Calculated properties

Crystal, Symmetry, Case, observed, Method, Remark, Result
InGaAl2As2Sb2, Pm, +1.2% biaxial strain in the (001) plane, -, HSE03, -, calculated E_gap 0.00 eV
AlBNP, P3m1, -, -, HSE06@PBE, -, "calculated direct gap E_g,dir 2.117 eV"
hexagonal C1 Si5, "P-6m2, #187", +0.5% biaxial strain in the (0001) plane, -, GFN1-xTB (tight binding), -, calculated E_gap 0.00 eV
trigonal Al1 Ga2 In1 O6, "P-3m1, #164", -, -, DFT-PBEsol, -, mass density 5.857 g cm⁻³; ⟨d_NN⟩ 1.961 angstrom; unit-cell parameter a 3.211 angstrom; c-axis lattice parameter 11.97 angstrom; average distance from the Al site to its 6 nearest neighbors 2.052 angstrom
rhombohedral Br3 Cl3 K2 Re1, "R3m, #160", -, -, DFT-PBE, -, unit-cell parameter a 7.350 angstrom; c-axis lattice parameter 17.81 angstrom; mass density 3.651 g cm⁻³; ⟨d_NN⟩ 2.702 angstrom; minimum distance from Re to its nearest neighbors 2.373 angstrom; d_max from Re to its first coordination shell 2.529 angstrom
rhombohedral S1 Se1 Sn1, "R3m, #160", -, -, DFT-PBEsol, -, cell volume per atom 24.8 A^3/atom
TiV2NbS8, Pm, -, -, DFT-r2SCAN, -, magnetic moment 0.20 Bohr magnetons per atom
perovskite-type Mn4C, "Pm-3m, #221", -2% biaxial strain in the (111) plane, -, TPSS, doubtful, mean density of states in a window of roughly ±0.2 eV centred on E_F 0.723 states/eV per atom; spin polarisation of the electronic states near the Fermi level 38.42 %; maximum local spin moment 3.410 Bohr magnetons
In2GaAlAs4, Pmm2, -, -, PBE+D4, doubtful: the gap is so narrow that the bands may be inverted, effective mass of electrons 0.03 m_e
hexagonal As1 B2 N1, "P-6m2, #187", -, -, rev-vdW-DF2, -, cell volume per atom 13.6 A^3/atom
tetragonal Ge2 N4 Si1, "I-42d, #122", +1% biaxial strain in the (001) plane, -, MACE-MPA-0 (machine-learned potential), -, cell volume per atom 11.2 A^3/atom
tetragonal Al1 In1 N4 Sc2, "P-4m2, #115", -0.75% biaxial strain in the (001) plane, -, DFT (LDA), doubtful, harmonic mean of the directional hole effective masses 4.591 m_e
fluorite HfH2, -, -, HfH2 (I4/mmm): volume 8.79 Å³/atom (diffraction), DFT-PBE, -, cell volume per atom 8.8 A^3/atom
HfTi2VS8, P2/m, -, -, DFT-PBE, doubtful: it includes the strain energy of another functional's geometry, ΔE_f -1.09 eV atom⁻¹
orthorhombic Ga1 Se2 Tl1, "I222, #23", +3% uniaxial strain along [010], -, DFT-PBE, -, "calculated direct gap E_g,dir 0.585 eV"
CaMg3H8, Immm, at 1.5 GPa, -, DFT-PBEsol, -, d_max from H to its first coordination shell 2.347 angstrom; change in cell volume -3.099 %
ScGaS3, P3m1, at 1 GPa, -, PBE+D3(BJ), -, unit-cell parameter a 3.671 angstrom; c-axis lattice parameter 8.772 angstrom; mass density 3.420 g cm⁻³; ⟨d_NN⟩ 2.345 angstrom; d_max from S to its first coordination shell 2.478 angstrom; change in cell volume -2.194 %
rhombohedral Al1 In4 Sb5, "R3m, #160", -, -, PET-MAD-S 1.6 (machine-learned potential), -, cell volume per atom 33.8 A^3/atom
Hf1 S2 Se2 V1, -, "two-dimensional crystal, +2% uniaxial strain along a shortest lattice vector, other dimensions held", -, DFT-PBEsol, -, magnetic moment 0.18 Bohr magnetons per atom
CdNi2Br6, -, "sheet, -1% uniaxial strain in its plane, at right angles to a shortest lattice vector", -, DFT-PBEsol, -, in-plane strain perpendicular to the loading direction 0.273 %
K2HF, P4/mmm, "+3% biaxial strain in the (110) plane, other dimensions held", -, DFT-r2SCAN, without LO-TO splitting, highest phonon wavenumber at q = 0 (without LO–TO splitting) 623 1/cm
monoclinic Hf1 O8 Ti2 Zr1, "C2/m, #12", -1% biaxial strain in the (100) plane, -, DFT-r2SCAN, -, unit-cell parameter a 9.549 angstrom; unit cell dimension b 6.161 angstrom; c-axis lattice parameter 4.670 angstrom; mass density 5.965 g cm⁻³; ⟨d_NN⟩ 1.985 angstrom; minimum distance from Hf to its nearest neighbors 2.046 angstrom
monoclinic Al2 Cd1 Se2 Te2, "C2, #5", -, -, PW91, -, harmonic mean of the directional hole effective masses 0.326 m_e
rhombohedral Cl1 Mn2 N1, "R-3m, #166", -, -, DFT-PBE, not the ground state; doubtful, spin polarisation of the electronic states near the Fermi level 12.41 %
rhombohedral Li3 O8 Pd1 Ru3, "R-3m, #166", on the lattice of Li3Fe3PdO8, -, DFT (LDA), -, mean density of states in a window of roughly ±0.4 eV centred on E_F 0.459 states/eV per atom; spin polarisation of the electronic states near the Fermi level -40.37 %; maximum local spin moment 0.873 Bohr magnetons
Zn2Fe2Nb2O9, Cc, -, -, PBE+U, -, cell volume per atom 11.7 A^3/atom
trigonal Ca1 O3 Zr1, "P3m1, #156", +2% biaxial strain in the (0001) plane, -, SevenNet-l3i5+D3(BJ) (machine-learned potential), without LO-TO splitting, highest phonon wavenumber at q = 0 (without LO–TO splitting) 632 1/cm
La2RuAlO6, P4/mmm, -, -, MACE-MPA-0 (machine-learned potential), -, C44 56.37 GPa; VRH Poisson's ratio 0.342; longitudinal wave speed c_L in a polycrystal 6.422 km/s; polycrystalline transverse sound velocity 3.147 km/s; Debye temperature from elastic constants 461.2 K
fluorite-type CoSi2, Fm-3m, -2% uniaxial strain along [111], -, GFN1-xTB (tight binding), -, "elastic strain energy 2.705 meV per atom; uniaxial stress (+ tensile, − compressive) -3.305 GPa"
alpha-Si3N4, -, -, "optical gap 5.6 eV (powder, diffuse reflectance edge)", HSE06@PBE, -, calculated E_gap 6.13 eV
trigonal In2 P1 Sb1, "P3m1, #156", +1% uniaxial strain along [0001], -, DFT-PBE, -, cell volume per atom 31.5 A^3/atom
trigonal S1 Se1 Zr1, "P3m1, #156", -, -, DFT (LDA), -, "calculated direct gap E_g,dir 1.115 eV"